Calculated properties

r2SCAN predicts that w-BN (space group P63mc) (-1.5% uniaxial strain along [11-20]) has a min. optical phonon freq. at Γ (imag. as negative) of 485.9 cm^-1, a mean phonon thermal conductivity κph at a temperature of 300 K of 702.3 W/(m K), a phonon thermal conductivity perpendicular to the c-axis at 300 K of 722.0 W/(m K), a lattice thermal conductivity κL along c at 300 K of 662.8 W/(m K) and an average lattice thermal conductivity of the isotopically pure crystal at 300 K of 1384 W/(m K). Experiment gives unstrained BN (cubic, F-43m) a thermal conductivity of 6 W/(cm K) (polycrystal). Experiment gives unstrained BN (hexagonal (α-BN), P63/mmc) a thermal conductivity of 2.9 W/(m K) (along c). Experiment gives unstrained BN (hexagonal, P63/mmc) a thermal conductivity of 400 W/(m K) (in the basal plane, 298 K, bulk, approximate).
r2SCAN predicts that KNaGa2Si2 (space group P4mm, tetragonal) (remark: doubtful) has a D(E) averaged from about 0.2 eV below to about 0.2 eV above EF of 0.125 states/eV per atom.
DD-RSH-CAM gives Ba2CdTeO6 (space group R-3, rhombohedral) (+3.6% (0001) biaxial strain, out-of-plane dimension fixed) a calculated band gap of 3.7 eV. Experiment gives unstrained Ba2CdTeO6 (I4/m) a band gap of 3.3 eV (powder, diffuse reflectance).
r2SCAN gives Ba3Sc2ZrS5O4 (space group P1, triclinic) a volumetric mass density of 4.371 g/cm3, a mean NN distance of 2.246 Å, a unit-cell edge length a of 6.335 Å, a lattice parameter b of 6.663 Å, a c-axis lattice parameter of 8.141 Å and an average distance between O and its 2 nearest neighbours of 2.096 Å.
DD-RSH-CAM predicts that Cs2Na2STe (space group P4mm, tetragonal) has a calculated lowest direct bandgap of 3.689 eV.
r2SCAN predicts that NaCl2F (space group P4/mmm, tetragonal) has a CBM effective mass of 0.56 m0.
LDA predicts that HfRuSn (space group F-43m) has an elastic stiffness coefficient c44 of 21.96 GPa, a Voigt-Reuss-Hill Poisson ratio ν_VRH of 0.412, a polycrystalline longitudinal elastic wave velocity vl of 4.290 km/s, a transverse wave speed cT in a polycrystalline solid of 1.656 km/s and a Debye temperature from elastic wave velocities of 205.3 K.
PBEsol predicts that Mg2GeO4 (magnesium orthogermanate) (space group Fd-3m, cubic) (remark: without LO-TO splitting) has a highest-frequency Γ mode without LO–TO splitting of 745 cm^-1. As measured, it has a highest zone-centre phonon of 777 cm⁻¹ (powder, Raman).